DFT results

crystal	symmetry	functional	volume [Å3/atom]	measured
Nb$_2$O$_5$	I4/mmm	MACE-MPA-0 (machine-learned potential)	19.4	Nb2O5 (C2/c): volume = 11.91 Å³/atom (diffraction)
α-InCuSe$_2$	-	PET-OMAD-S (machine-learned potential)	24.1	volume = 24.30 Å³/atom (293 K, diffraction)